How well do first-principles methods describe Ba2UCoO6 (Fm-3m)?

### Lattice constant a
| source | value | notes |
|---|---|---|
| PBEsol | 8.269 Å | calculated |
| measured | 8.374 Å | experimental value quoted from Galasso |